GGA-PBEsol predicts that Au3InBi in P2/m (-3% biaxial strain in the (001) plane, other dimensions held) (remark: doubtful) has an E(ε) − E(0) of 26.91 meV/atom.

GGA-PBE gives Zr2Ti3N5 in R-3m (+1% axial strain in the [1-100] direction) an electronic DOS in a window of about ±0.2 eV centered on the Fermi energy of 0.420 states/eV per atom, an E(ε) − E(0) of 1.129 meV/atom and a uniaxial stress (tension positive) of 3.540 GPa.

HSE06@PBE predicts that Ruddlesden-Popper Sr2HfO4 in I4/mmm (+2% uniaxial strain along [100]) has a calculated minimum direct band gap of 5.472 eV.

HSE gives HgMg5Se2Te4 in P3m1 a calculated minimum direct band gap of 1.404 eV.

WC gives a sheet of Zn2NBr (constrained to the Zn2NCl lattice) a calculated bandgap energy of 0.56 eV.

GGA-PBEsol gives Mg3Cd3S5Se in P3m1 a mean atomic volume of 19.1 Å^3/atom.

Tersoff (force field) gives hexagonal diamond elemental silicon an elastic stiffness coefficient c44 of 45.40 GPa, a ν_H of 0.274, an estimated Vickers hardness (empirical correlation) of 7.847 GPa, a polycrystalline P-wave velocity of 8.473 km/s, a transverse sound velocity v_t of the polycrystalline aggregate of 4.725 km/s and a Debye characteristic temperature from elastic data of 576.7 K. In experiments on Si (Fd-3m), the microindentation hardness is 1100 kgf/mm² (293 K, as cast), the longitudinal speed of sound is 9.1 km/s, the transverse speed of sound is 5.34 km/s and the Debye temperature is 649 K (0 K, from elastic constants). In experiments on Si (phase not stated), the Poisson's ratio is 0.22 (single crystal, listed for {111} silicon).

GGA-PBEsol predicts that Hf2Ti2NbN5 in Imm2 has an electronic DOS in a window of about ±0.2 eV centered on the Fermi energy of 0.419 states/eV per atom.

r²SCAN predicts that TiO2 in Pnma (+2.25% shear strain between [100] and [010]) has a harmonic mean of the directional hole effective masses of 2.881 m₀, an E(ε) − E(0) of 0.743 meV/atom and a shearing stress of 0.554 GPa. Experiment gives unstrained TiO2 (anatase, I41/amd) a hole mass of 0.8 m_e.

GGA-PBEsol gives In3GaAs4 in Pmm2 ((001) in-plane biaxial strain of +2%) a mean atomic volume of 27.2 Å^3/atom.

PET-OMat-S+D3(BJ) (machine-learned potential) gives KLaSn2O6 in P4/mmm ((110) in-plane biaxial strain of +1%) a mean atomic volume of 13.8 Å^3/atom.

rev-vdW-DF2 gives 1T-hafnium(IV) sulfide (remark: without LO-TO splitting) a maximum zone-center phonon frequency (no LO-TO splitting) of 328 1/cm. In experiments on it, the highest zone-centre phonon is 336 cm⁻¹ (single crystal, Raman scattering).

GGA-PBEsol gives rock-salt barium monosulfide ((001) in-plane biaxial strain of +1.5%) a mean atomic volume of 33.0 Å^3/atom. Experiment gives unstrained BaS (Fm-3m) a volume of 32.58 Å³/atom (diffraction).

SCAN gives WSnS2Se2 in P-6m2 (remark: doubtful: it includes the strain energy of another functional's geometry) an E_form of -0.22 eV/atom.

SCAN predicts that Ti2WMoSi4 in Pm (+2% biaxial strain in the (001) plane) has an electronic DOS in a window of about ±0.2 eV centered on the Fermi energy of 0.389 states/eV per atom.

HSE06@PBE gives InGaAl4N6 in P3m1 (+2.4% biaxial strain parallel to (11-20), zero out-of-plane strain) a calculated bandgap energy of 2.31 eV.

GGA-PBEsol predicts that CdSnPAs in R3m has an E_form of -0.05 eV/atom.

GGA-PBEsol gives InGa2Al3N6 in P3m1 a calculated minimum direct band gap of 1.163 eV.

GGA-PBE gives DyPr2Ni3Ge6 in R-3m a cell length a of 5.567 angstrom and a lattice parameter c of 24.19 angstrom.

GGA-PBE gives Ni2InSb in Pmma (+1% axial strain in the [001] direction) an electronic DOS in a window of about ±0.2 eV centered on the Fermi energy of 0.465 states/eV per atom, an E(ε) − E(0) of 0.614 meV/atom and a uniaxial stress (tension positive) of 1.021 GPa.

GGA-PBE gives B2 AgSc in Pm-3m a volumetric mass density of 6.267 g cm⁻³, an average nearest-neighbor distance ⟨d_NN⟩ of 2.974 angstrom, a cell length a of 3.434 angstrom and an average distance from the Sc site to its 8 nearest neighbors of 2.974 angstrom. Experimentally, it has a = 3.412 Å (experimental lattice constant quoted from earlier work).

GGA-PBEsol gives SnNb2CGe2 in I-4m2 (remark: doubtful: it relaxed to a cell whose proportions differ from the given one's by over 8%) a mean atomic volume of 19.6 Å^3/atom.

rev-vdW-DF2 gives NbWTe4 in P-6m2 (-1% axial strain in the [11-20] direction) a mean atomic volume of 25.9 Å^3/atom.

GGA-PBEsol gives Cd4SeSTe2 in Pm a bulk elastic modulus of 47 GPa.